DFT results

Crystal & Space group & System & Theory & Remark & Result & experiment \\
\hline
MAX-phase Ta$_2$GaC & - & germanium at the gallium position, substitution level 1/8 & r²SCAN+SOC & - & N(E) within ~0.4 eV of E$_F$ 0.358 states/eV per atom & - \\
zirconium gallium oxide Zr$_5$Ga$_3$O & P6$_3$/mcm & tin at the zirconium position (17-fold site), substitution level 1/20 & r²SCAN+SOC & - & N(E) within ~0.4 eV of E$_F$ 0.540 states/eV per atom & - \\
hafnium zirconium niobium nitride HfZrNbN$_2$ & R3m & boron at the nitrogen position (next to 3 Hf and 3 Zr), x_B = 12.5% & DFT-HSE06 & - & N(E) within ~0.4 eV of E$_F$ 0.279 states/eV per atom & - \\
copper germanium sulfide & Imm2 & lead at the germanium position, substitution level 1/5 & DFT-PBEsol & - & N(E) within ~0.4 eV of E$_F$ 0.260 states/eV per atom & - \\
ScPd5As & P4/mmm & Ga substituting for As, 1 in 4 & r²SCAN+rVV10+SOC & - & N(E) within ~0.4 eV of E$_F$ 0.190 states/eV per atom & - \\
In$_3$GaP$_2$Sb$_2$ & R3m & zinc at the gallium position, substitution level 1/4 & DFT-HSE06 & - & N(E) within ~0.4 eV of E$_F$ 0.107 states/eV per atom & - \\
Sc$_5$Ir$_6$Sn intermetallic & C2/m & - & rev-vdW-DF2 & - & N(E) within ~0.4 eV of E$_F$ 0.331 states/eV per atom & - \\
Ti5Si3 & P63/mcm & - & TM & - & N(E) within ~0.4 eV of E$_F$ 0.691 states/eV per atom & - \\
tantalum cadmium sulfide Ta$_5$CdS$_{12}$ & P3 & widely separated impurity pair & HSE06+D3(BJ) & - & N(E) within ~0.4 eV of E$_F$ 0.266 states/eV per atom & - \\
PuSb & Fm-3m & - & DFT-r2SCAN & - & N(E) within ~0.4 eV of E$_F$ 1.868 states/eV per atom; near-E$_F$ spin polarization 92.01 %; maximum local spin moment 4.984 Bohr magnetons & ordered moment = 0.75 μB (single crystal, for Pu, neutron diffraction) \\
Fe$_7$Co$_5$Ni$_2$ intermetallic & P4/mmm & - & HISS & - & N(E) within ~0.4 eV of E$_F$ 0.142 states/eV per atom; near-E$_F$ spin polarization 52.46 %; maximum local spin moment 3.446 Bohr magnetons & - \\
USbS & P4/nmm & - & DFT-PBEsol & - & N(E) within ~0.4 eV of E$_F$ 1.773 states/eV per atom; near-E$_F$ spin polarization 76.81 %; maximum local spin moment 2.050 Bohr magnetons & - \\
MgPt$_2$In intermetallic & P4/mmm & mercury at the indium position, substitution level 1/8 & DFT-HSE06 & - & N(E) within ~0.4 eV of E$_F$ 0.211 states/eV per atom & - \\
iridium ruthenium oxide IrRu$_3$O$_8$ & R$\bar{3}$ & - & DFT-r2SCAN & doubtful: the average over energy may be far from the value at the Fermi level itself, and can even change the other way & N(E) within ~0.4 eV of E$_F$ 0.472 states/eV per atom & - \\
Mg$_4$Ag$_5$Bi intermetallic & P4/mmm & - & DFT (LDA) & doubtful & N(E) within ~0.4 eV of E$_F$ 0.281 states/eV per atom & - \\
Mg$_5$Sc$_6$Al intermetallic & Cmmm & - & TM & - & N(E) within ~0.4 eV of E$_F$ 0.941 states/eV per atom & - \\